According to WC, the (11-20) face of BaRhTeO6 in P312, no. 149 (t_film = 10.5 Å) (remark: doubtful: it includes the strain energy of another functional's geometry) has a surface formation energy of 1.0 J/m^2. According to DFT-PBEsol, the (0001) face of Pd8AuSn6 in R-3, no. 148 (t_film = 10.9 Å) (remark: doubtful) has an electronic density of states near the Fermi level (within about 0.2 eV) of 0.413 states/eV per atom. According to DFT-r2SCAN, the (110) face of MgZrCo2 in Fm-3m, no. 225 (t_film = 4.3 Å) has a calculated energy band gap of 0.0 eV. Measurements on HgSe (F-43m) find an ionisation energy of 5.8 eV (photoelectric threshold). At the DFT-r2SCAN level, the (100) face of HgSe in Pmn2_1, no. 31 (t_film = 15.8 Å) shows an ionization potential of 5.3 eV. According to DFT-r2SCAN, Sn incorporated on the Pb sublattice (site 4 of 4) in Pb7S5Se2 in C2/m, no. 12 (1 in every 21 substituted) has a lattice parameter along the a axis of 7.404 Å, a unit-cell parameter b of 4.261 Å, a lattice parameter c of 24.48 Å, an avg. dopant–NN distance (6 neighbors) of 2.971 Å and a relative change in mean atomic volume of 0.004 %. Measurements on Co2MnGa (Fm-3m) find an ordered moment of 3 μB (L21, for Mn). According to PBEsol+SOC, L21 Co2MnGa has an electronic density of states near the Fermi level (within about 0.4 eV) of 0.714 states/eV per atom, a maximum site-projected spin moment of 2.659 Bohr magnetons and a maximum absolute local orbital moment of 0.017 Bohr magnetons. According to AM05, Bi incorporated on the Pb sublattice (site 2 of 2) in LiIrPb2O6 in R3, no. 146 (1 in every 8 substituted) (remark: doubtful: it includes the strain energy of another functional's geometry) has a substitution energy of -0.4 eV. Experiment gives Li2O (Fm-3m) an optical gap of 6.6 eV (optical absorption). According to DD-r2SCANH, Li2O in Pnma, no. 62 has a calculated largest gap near E_F of 9.675 eV and a calculated gap between the highest occupied and lowest unoccupied levels of 9.675 eV. At the DFT-PBEsol level, HfRh2Al5 in I4/mmm shows a bulk modulus B_0 of 135 GPa. At the DFT (LDA) level, a 2D slab of ScHCl in R-3m, no. 166 (1 ML) shows a calculated energy band gap of 0.0 eV. According to vdW-DF-C09, Ni substituting for Cu in BaCu2Si in R-3m (1 in 16) (remark: doubtful: it includes the strain energy of another functional's geometry) has a substitution energy of -0.4 eV. At the DFT (LDA) level, Mo incorporated on the W sublattice in D1a WNi4 (25% Mo-doped) shows an electronic density of states near the Fermi level (within about 0.4 eV) of 1.005 states/eV per atom. At the DFT-PBEsol level, Pt incorporated on the vanadium sublattice in tetragonal LaVO4 in I4_1/amd, no. 141 (25% Pt-doped) shows a net magnetic moment of the simulation cell (spin only) of 1 Bohr magnetons and a maximum site-projected spin moment of 0.298 Bohr magnetons. At the r2SCAN+rVV10 level, Ti3Ru4Al in Fmmm shows an electronic density of states near the Fermi level (within about 0.4 eV) of 0.421 states/eV per atom. At the DFT (LDA) level, Rh on a lattice site in Cu (1 in every 27 substituted) (remark: doubtful) shows an electronic density of states near the Fermi level (within about 0.4 eV) of 0.297 states/eV per atom. At the DFT-HSE06 level, Ag substituting for Nb in Ba2LaNbO6 in C2/m (1 in 4) (remark: doubtful: it includes the strain energy of another functional's geometry) shows a substitution energy of 12.7 eV. According to DFT-r2SCAN, W incorporated on the Sn sublattice in SrSnO3 in Imma, no. 74 (1 in every 6 substituted) has a net magnetic moment of the simulation cell (spin only) of 1.969 Bohr magnetons. According to DFT (LDA), the (11-20) face of CaZnPH in R-3m, no. 166 (t_film = 6.0 Å) has an electron affinity χ of 3.1 eV. According to EV93, the (11-20) face of Pb4CdS3Se2 in R3m, no. 160 (t_film = 8.3 Å) has an ionization potential of 4.4 eV. According to DFT-r2SCAN, N incorporated on the C sublattice (site 2 of 7) in TaSi6C7 in R3m, no. 160 (4.76% N-doped) (remark: doubtful: the average over energy may be far from the value at the Fermi level itself, and can even change the other way) has an electronic density of states near the Fermi level (within about 0.4 eV) of 0.125 states/eV per atom. At the DFT-r2SCAN level, V substituting for Hf in CrHfAs2 in P-3m1 (1 in 8) shows a lattice parameter along the a axis of 3.706 Å, a lattice parameter c of 6.160 Å, an avg. dopant–NN distance (8 neighbors) of 2.765 Å and a relative change in mean atomic volume of -0.923 %. According to DFT-HSE06, CoPdGe2Si2 in R3m, no. 160 (remark: doubtful: it includes the strain energy of another functional's geometry) has a formation energy of -0.2 eV per atom. At the DFT-r2SCAN level, the (110) face of Cs2MnCl6 in Fm-3m, no. 225 (t_film = 10.7 Å) shows an electron affinity χ of 5.7 eV. According to DFT-PBEsol, Lu incorporated on the Sc sublattice in K2ScRuO6 in Fm-3m, no. 225 (1 in every 4 substituted) has a substitution energy of 0.2 eV. According to DFT-HSE06, Cd5Se2STe2 in Imm2, no. 44 has an avg. distance from Se to its 4 NNs of 2.674 Å. At the DFT-r2SCAN level, a neutral Cr antisite on the Sc site in ScZnCrO4 in Imma, no. 74 (relative to the pure elements, supercell of 28 atoms) shows a defect formation enthalpy ΔH_f of 3.2 eV. According to DFT-r2SCAN, Cu3AlTe4 in I-42m has a calculated energy band gap of 0.0 eV. According to DD-r2SCANH, S incorporated on the Se sublattice (site 2 of 8) in Hf2ZrSnSe8 in P3m1, no. 156 (1 in every 24 substituted) has a calculated largest gap near E_F of 1.190 eV and a calculated gap between the highest occupied and lowest unoccupied levels of 1.190 eV. According to DFT-HSE06, K incorporated on the La sublattice (14-fold site) in La4YCu5 in P4/mmm, no. 123 (12.5% K-doped) has an electronic density of states near the Fermi level (within about 0.4 eV) of 0.723 states/eV per atom. According to DFT-HSE06, the (100) face of AgZnPO4 in I-4, no. 82 (t_film = 12.8 Å) has a calculated direct gap E_g,dir of 3.853 eV. According to LC-ωPBE, Pb incorporated on the Ag sublattice in AgC4N3 in Ima2, no. 46 (1 in every 4 substituted) has a calculated gap between the highest occupied and lowest unoccupied levels of 6.056 eV, a net magnetic moment of the simulation cell (spin only) of 1 Bohr magnetons and a maximum site-projected spin moment of 0.233 Bohr magnetons. At the DFT-HSE06 level, Cd2BiSbAs2O10 in P1, no. 1 (remark: doubtful: it includes the strain energy of another functional's geometry) shows a mixing energy relative to CdBiAsO5 and CdSbAsO5 in the P-1 structure of -2.115 meV atom⁻¹.